Calculations on an interstitial H atom in Föppl-structure Li2O2 with the study of a defect in DD-RSH-CAM (with r2SCAN+rVV10's lattice and size correction) yield a defect acceptor level above the VBM (DD-RSH-CAM) of 2.92 eV, a DD-RSH-CAM energy separation between the deepest defect level and the nearer of the VBM and CBM of 2.92 eV, an interstitial H donor level below the CBM (DD-RSH-CAM) of 5.97 eV and a DD-RSH-CAM formation energy of H_i⁺ at the VBM referenced to H2 gas of -1.73 eV. With r2SCAN, we obtain for tetragonal CoSc4As (P4/nbm) a volume of 20.0 Å³/atom. With HSE06, we obtain for monoclinic BiYCaSe4 (P2/m) a calculated direct band gap of 2.03 eV, a ρ_calc of 5.38 g/cm3 and an energy above the convex hull of competing phases of 21 meV per atom. With r2SCAN+rVV10, we obtain for the (010) surface of Ca3Bi2O (Pbam) an electron work function of 2.15 eV. Calculations on orthorhombic Sn4Ag4Lu3 (Immm) with r2SCAN yield an enthalpy of formation of -0.40 eV/atom. Measurements on SmBN2 (R-3c) find a density of 6.65 g/cm³ (rhombohedral, X-ray density, XRD). Calculations on rhombohedral SmBN2 (R-3c) with r2SCAN yield a ρ_calc of 6.66 g/cm3 and an energy above the convex hull of competing phases of -33 meV per atom. In the lab, Tl3TaS4 (I-43m) shows an optical gap of 2.6 eV (optical transmittance edge) and a band gap of 2.7 eV (optical absorption edge). Calculations on Tl3TaS4 (I-43m) with HSE06 yield a calculated direct band gap of 3.27 eV and a bandgap calculated with spin–orbit coupling (SOC) of 2.68 eV. Measurements on In2O3 (Ia-3) find a formation enthalpy of -930.9 kJ/mol (298 K). Calculations on bixbyite In2O3 (Ia-3) with HSE06 yield an enthalpy of formation of -1.63 eV/atom. Calculations on Ca3Zr4V(AsO4)8 (Fmm2) with B3LYP yield an enthalpy of formation of -2.26 eV/atom. With r2SCAN, we obtain for monoclinic V3ScO9 (C2/c) a volume of 16.4 Å³/atom. Calculations on orthorhombic TaTe3 (Cmcm) with r2SCAN+rVV10 yield a net magnetic moment μ of 0.00 μB/atom. With r2SCAN, we obtain for a (411)-oriented orthorhombic Ni4Ca3Ge4 surface (Immm) (ISPIN = 1) an electron work function of 3.41 eV. With r2SCAN, we obtain for orthorhombic Pb3TlPd2 (Fmm2) a shear modulus G of 21 GPa and a Young's modulus of elasticity of 57 GPa. With r2SCAN, we obtain for a (211)-oriented tetragonal CuSr2N2 surface (I4/mmm) an electron work function of 2.38 eV. Calculations on beta-Mn-type Re2Mo3C with r2SCAN yield a shear modulus G of 47 GPa and a Young's modulus of elasticity of 136 GPa. With HSE06, we obtain for monoclinic SnHgAg2TeS3 (Cm) a calculated energy gap of 0.66 eV.